DFT results

nitratine (NaNO3) [R-3c], -3% biaxial strain in the (0001) plane by HSE03 => calculated minimum vertical band gap 5.025 eV
monoclinic Cd₃HgTe₄ [Pm] by PBE+D3(BJ) => calculated minimum vertical band gap 0.294 eV [experiment: Cd0.75Hg0.25Te (alloy, F-43m): optical gap 1.15 eV (film, electrodeposited as x = 0.72, annealed at 300 C with Hg loss, optical absorption)]
tetragonal CaPbTi₂O₆ [P4mm], uniaxial ε_[110] = +2.4%, ε_⊥ = 0 by PBEsol => calculated minimum vertical band gap 2.582 eV
hexagonal MoSeTe [P6̄m2], +2.25% strain applied along the [11̄00] axis by HSE06 => calculated minimum vertical band gap 0.949 eV
tetragonal Ga₂AlAs₃ [I4̄m2] by GLLB-SC => calculated minimum vertical band gap 1.273 eV
Sn₄S₅Se₃, 2D sheet, uniaxial ΔL/L_0 = +1% along the in-plane direction orthogonal to a shortest lattice vector by SCAN => calculated minimum vertical band gap 1.313 eV
orthorhombic Hf₃ZrS₈ [Amm2] by HSE06@PBE => calculated minimum vertical band gap 1.764 eV
hexagonal KSrCO₃F [P6̄m2], uniaxial ε_[0001] = +1.5%, ε_⊥ = 0 by HSE06@PBE => calculated minimum vertical band gap 5.937 eV [experiment: unstrained KSrCO3F (P-6m2): optical gap 6.36 eV (single crystal, UV transmission cut-off wavelength)]
tetragonal HfZr₂TiO₈ [I4̄2m], +1.6% strain applied along the [001] axis by GW (G₀W₀@PBE) => calculated minimum vertical band gap 5.388 eV
InGa2AlP4 [Cm] by PBEsol => calculated minimum vertical band gap 1.184 eV
orthorhombic GaB₃N₂As₂ [Pmm2] by HSE06@PBE => calculated minimum vertical band gap 1.077 eV
BiSeCl [Pnma], +3.38% shear strain between [010] and [001] by PBE => calculated minimum vertical band gap 1.642 eV
La2O3 [P6/mmm], started as P-62m by HSE06@PBE => calculated minimum vertical band gap 3.468 eV [experiment: La2O3 (C-form, Ia-3): optical gap 5.6 eV (film, onset of strong absorption, UV absorption edge)]
cubic SiGe₃C₄ [P4̄3m], +2% strain applied along the [001] axis by GW (G₀W₀@PBE) => calculated minimum vertical band gap 2.280 eV
rhombohedral Cs₂Pb₂Br₃Cl₃ [R3̄m], +2% (0001) biaxial strain by PBEsol+D3(BJ) => calculated minimum vertical band gap 1.364 eV [experiment: unstrained CsPbBr1.5Cl1.5 (alloy, Pnma): band gap 2.6 eV (diffuse reflectance)]
tetragonal SrPbZrSnO₆ [I4̄] by HSE06 => calculated minimum vertical band gap 4.542 eV
rhombohedral Ge₃Si₃N₈ [R3], uniaxial ε_[0001] = +1.5%, ε_⊥ = 0 by PBE0@PBE => calculated minimum vertical band gap 4.975 eV
AlBAs₂, 2D sheet by r2SCAN => calculated minimum vertical band gap 1.866 eV
zinc-blende InP [F-43m] by GW (G₀W₀@LDA) => calculated minimum vertical band gap 1.240 eV [experiment: band gap 1.35 eV (cubic (-43m))]
wurtzite ZnS [P63mc], +2% biaxial strain in the (0001) plane by PBE => calculated minimum vertical band gap 1.955 eV [experiment: unstrained ZnS (2H, P63mc): band gap 3.91 eV (2 K, gap at Gamma)]
trigonal Sn₂PtS₆ [P3̄m1] by HSE06 => calculated minimum vertical band gap 2.222 eV
hexagonal GaBNP [P6̄m2] by r2SCAN => calculated minimum vertical band gap 0.640 eV
monoclinic GaAl₂BP₄ [Pm], -1% (001) biaxial strain by HSE06@PBE => calculated minimum vertical band gap 1.681 eV
orthorhombic NbVO₅ [Pmn2₁], uniaxial ε_[010] = -3%, ε_⊥ = 0 by r2SCAN => calculated minimum vertical band gap 2.171 eV
tetragonal MgTa₂O₆ [P4₂/mnm] by PBEsol => calculated minimum vertical band gap 2.860 eV [experiment: band gap 4.28 eV (absorption edge in optical transmission)]
tetragonal ScAlN₂ [P4/mmm], -1% (110) biaxial strain by GW (G₀W₀@PBE) => calculated minimum vertical band gap 1.659 eV
AlSb, +3% (111) biaxial strain by PBE0 => calculated minimum vertical band gap 2.300 eV [experiment: unstrained AlSb (zincblende, F-43m): smallest direct gap 2.3 eV (295 K, critical point E0, electroreflectance)]
trigonal SnPtS₄ [P3m1] by HSE06@PBE (remark: doubtful: the k-points may have missed a band edge, or a crossing of bands) => calculated minimum vertical band gap 2.110 eV
gahnite (ZnAl₂O₄), uniaxial ε_[111] = +2.25%, ε_⊥ = 0 by HSE06@PBE => calculated minimum vertical band gap 5.644 eV
α-quartz SiO₂ [P3₂21], -3.6% strain applied along the [0001] axis by HSE06@PBE => calculated minimum vertical band gap 7.894 eV [experiment: unstrained SiO2 (P42/mnm): optical gap 8.75 eV (single crystal, 290 K, optical absorption threshold)]
MgZnO2 [R-3m] by rev-vdW-DF2 => calculated minimum vertical band gap 2.555 eV [experiment: MgZnO2 (alloy, P63mc): band gap 4.5 eV (film)]
trigonal MgHgZn₂S₄ [P3m1] by PBE => calculated minimum vertical band gap 0.932 eV